DFT results

crystal; symmetry; case; method; remark; result; experimental value
Sr2ZrTiO6; P4/mmm; under 10 GPa; DFT (LDA); -; atomic volume 12 Å³ per atom; -
Re2Se3Te; P3m1; -; rSCAN; -; "electronic density of states near the Fermi level (within about 0.2 eV) 0.608 states/eV per atom; spin polarization ratio near the Fermi energy 37.16 %; maximum site-projected spin moment 0.902 μ_B"; -
Ga3AlB2N6; Cm; under 5 GPa; MACE-MPA-0 (machine-learned potential); -; atomic volume 9 Å³ per atom; -
Ni3N4; Fd-3m; -; DFT-r2SCAN; -; atomic volume 9 Å³ per atom; -
Co4GeSi3; P21; -; optB88-vdW; -; electronic density of states near the Fermi level (within about 0.4 eV) 0.779 states/eV per atom; -
InGaSSe; -; ultrathin sheet, -1.5% in-plane biaxial strain; HSE06@PBE; -; calculated VBM–CBM gap 2.2 eV; -
Ba3ZrTi2O9; Pmm2; uniaxially strained by +2% along [001], zero transverse strain; DFT-r2SCAN; -; CBM effective mass 0.82 m0; -
cubic perovskite KTaO3; -; (001)-plane biaxial strain: -3%, cell clamped out of plane; DFT-PBEsol; -; "average nearest-neighbor distance ⟨d_NN⟩ 2.105 Å; shortest bond length from K to its first coordination sphere 2.733 Å; first-shell K bond distance (max.) 2.776 Å"; -
HfWO5; Pmn21; under 10 GPa; PBE0@PBE; -; calculated E_g (direct) 3.136 eV; -
Sb2Te3; C2/c; under 2 GPa; HSEsol; -; calculated VBM–CBM gap 0.0 eV; Sb2Te3 (R-3m) at ambient pressure: band gap = 0.3 eV (300 K)
In2O; Pn-3m; -; DFT-PBEsol; -; atomic volume 21 Å³ per atom; -
ZrTi3O8; C222; under biaxial strain of +2.4% in the (010) plane; DFT-r2SCAN; -; atomic volume 12 Å³ per atom; -
SnSiC2; P3m1; [1-100] axis strained uniaxially by -1.5%; DFT-PBEsol; -; CBM effective mass 0.39 m0; -
rock salt AgCl; Fm-3m; under biaxial strain of +1.6% in the (111) plane; DFT-PBEsol; without LO-TO splitting; highest Γ-point phonon frequency 119 cm-1; unstrained AgCl (Fm-3m): highest zone-centre phonon = 119 cm⁻¹ (25 K, far-infrared reflection)
rock salt GaAs; Fm-3m; -; DFT-PBEsol; -; "density 6.386 g/cc; average nearest-neighbor distance ⟨d_NN⟩ 2.659 Å; unit cell dimension a 5.318 Å; mean distance d_avg of the 6 nearest atoms from the Ga site 2.659 Å"; GaAs (cubic, F-43m): density = 5.31 g/cm³ (298 K)
Hg2ZnSTe2; P3m1; -; Stillinger-Weber (force field); -; "polycrystalline shear modulus in the Voigt-Reuss-Hill approximation 14.76 GPa; Young's modulus (Voigt–Reuss–Hill average) 40.50 GPa; C11 66.86 GPa; C12 42.13 GPa; C13 42.96 GPa; C33 89.31 GPa"; -